hybrid DFT (HSE06) run on Mo1 N2 Nb1 (Pnnm) finished: density of states within about 0.2 eV of the Fermi level = 0.364 states/eV per atom
DFT (PBEsol) run on RbBr2 (C2/m) finished: computed smallest direct gap = 2.087 eV
HLE17 run on CdInAlTe4 (I-4) finished: hole mass (harmonic mean over directions) = 0.411 m_e
DFT (r2SCAN) run on Ag1 Se2 Tl1 (R-3m) finished: lowest optical phonon at the zone centre (negative if imaginary) = 39.02 cm⁻¹
hybrid DFT (HSE06) run on Ag2 Ca1 Ga4 (I4/mmm) finished: density of states within about 0.2 eV of the Fermi level = 0.408 states/eV per atom
hybrid DFT (HSE06) run on Ru3 V2 Zn1 (P4/mmm) finished: volume = 13.3 Å³ per atom
DD-RSH-CAM run on Ba3 O7 Sn2 (Cmmm), +1% (001) biaxial strain finished: computed band gap = 4.69 eV
DFT (r2SCAN) run on PdF4 (palladium tetrafluoride) (Fdd2), +1.6% (001) biaxial strain finished: volume = 12.6 Å³ per atom; vs experimental value: unstrained PdF4 (Fdd2): volume 12.57 Å³/atom (diffraction)
DFT (r2SCAN) run on As1 In4 P2 Te1 (Cmmm) finished: density = 6.404 g/cm³, mean distance to the nearest neighbour = 2.812 Å, lattice constant a = 8.123 Å, lattice constant b = 11.47 Å, lattice constant c = 4.028 Å, mean distance from the In site to its 6 nearest neighbours = 2.865 Å
PET-OMat-S (machine-learned potential) run on Al1 In1 O8 W2 (P-3m1) (remark: without LO-TO splitting) finished: highest zone-center phonon = 986 cm⁻¹
DFT (r2SCAN) run on Ir2 Sn1 Y1 (I4/mmm) finished: formation energy = -0.58 eV per atom
bond-order (force field) run on Cd6 Se1 Te5 (Cm) (remark: without LO-TO splitting) finished: highest zone-center phonon = 204 cm⁻¹
DFT-LDA run on Be2 S1 Se1 (I-42d) finished: formation energy = -1.00 eV per atom
r2SCAN-L run on Mo8CrW (P-1) finished: density of states within about 0.4 eV of the Fermi level = 0.694 states/eV per atom
BLYP run on Al3 Pd1 Rh2 Zr3 (P-62m) finished: density of states within about 0.2 eV of the Fermi level = 0.555 states/eV per atom
SevenNet-l3i5+D3(BJ) (machine-learned potential) run on Ag1 F6 Rb1 Ti1 (P312) finished: volume = 18.8 Å³ per atom